strontium lithium oxide (SrLiO$_{2}$) (space group P4/mmm, tetragonal); AM05 (remark: doubtful); Drude plasma frequency for light polarized along c 0.705 eV; product of resistivity and electron mean free path along the c direction 130.2 10⁻¹⁶ Ω m²
intermetallic WPtAu (space group I4mm, tetragonal), on the lattice of WPtNi; r2SCAN+rVV10 (remark: doubtful); Drude plasma frequency for light polarized along c 5.560 eV
GaBNSb (space group P3m1, trigonal), +3.6% biaxial strain in the (0001) plane; DFT (r2SCAN) (remark: doubtful); Drude plasma frequency for light polarized along c 1.763 eV; product of resistivity and electron mean free path along the c direction 87.90 10⁻¹⁶ Ω m²
delafossite PdCoO$_{2}$ (space group R-3m, rhombohedral), +1.5% uniaxial strain along [0001]; DFT-PBEsol (remark: doubtful: two programs disagree under PBEsol); Drude plasma frequency for light polarized along c 0.436 eV; product of resistivity and electron mean free path along the c direction 1054 10⁻¹⁶ Ω m² [lab value: unstrained PdCoO2 (R-3m): plasma energy 0.285 eV (single crystal, along c, 295 K, polarized reflectance)]
barium yttrium zinc germanide (BaYZn$_{2}$Ge$_{2}$) (space group P-3m1, trigonal), on the lattice of BaCaZn2Ge2; DFT (r2SCAN) (remark: doubtful); Drude plasma frequency for light polarized along c 1.298 eV; product of resistivity and electron mean free path along the c direction 74.92 10⁻¹⁶ Ω m²
intermetallic Ti$_{2}$NiAg (space group P4/mmm, tetragonal), on the lattice of Sc2NiAg; DFT (r2SCAN); Drude plasma frequency for light polarized along c 4.222 eV; mean ρ$_{0}$ × λ over crystal directions 13.65 10⁻¹⁶ Ω m²; (ρλ)_ab 14.81 10⁻¹⁶ Ω m²; product of resistivity and electron mean free path along the c direction 11.81 10⁻¹⁶ Ω m²
NbAg2Cu (space group P4/mmm), on the lattice of NbRu2Cu; DFT-PBEsol; Drude plasma frequency for light polarized along c 5.161 eV; mean ρ$_{0}$ × λ over crystal directions 6.898 10⁻¹⁶ Ω m²; (ρλ)_ab 8.262 10⁻¹⁶ Ω m²; product of resistivity and electron mean free path along the c direction 5.185 10⁻¹⁶ Ω m²
hafnium palladium antimonide (Hf$_{2}$PdSb$_{3}$) (space group P-4m2, tetragonal); DFT-PBEsol (remark: doubtful); Drude plasma frequency for light polarized along c 1.720 eV; product of resistivity and electron mean free path along the c direction 58.20 10⁻¹⁶ Ω m²
Nb3Cu2 (space group I4/mmm), on the lattice of V3Cu2; DFT-PBEsol (remark: doubtful); Drude plasma frequency for light polarized along c 5.499 eV
PtCoO$_{2}$ delafossite; DFT (r2SCAN) (remark: doubtful: two programs disagree under PBEsol); Drude plasma frequency for light polarized along c 0.121 eV; product of resistivity and electron mean free path along the c direction 35100 10⁻¹⁶ Ω m²
lanthanum copper iodide (La$_{2}$Cu$_{2}$I) (space group P-6m2, hexagonal); DFT (r2SCAN) (remark: doubtful: two programs disagree under PBEsol); Drude plasma frequency for light polarized along c 0.736 eV; product of resistivity and electron mean free path along the c direction 265.6 10⁻¹⁶ Ω m²
tantalum gold silicide (Ta$_{2}$AuSi) (space group P4/mmm, tetragonal); DFT-PBEsol (remark: doubtful); Drude plasma frequency for light polarized along c 3.881 eV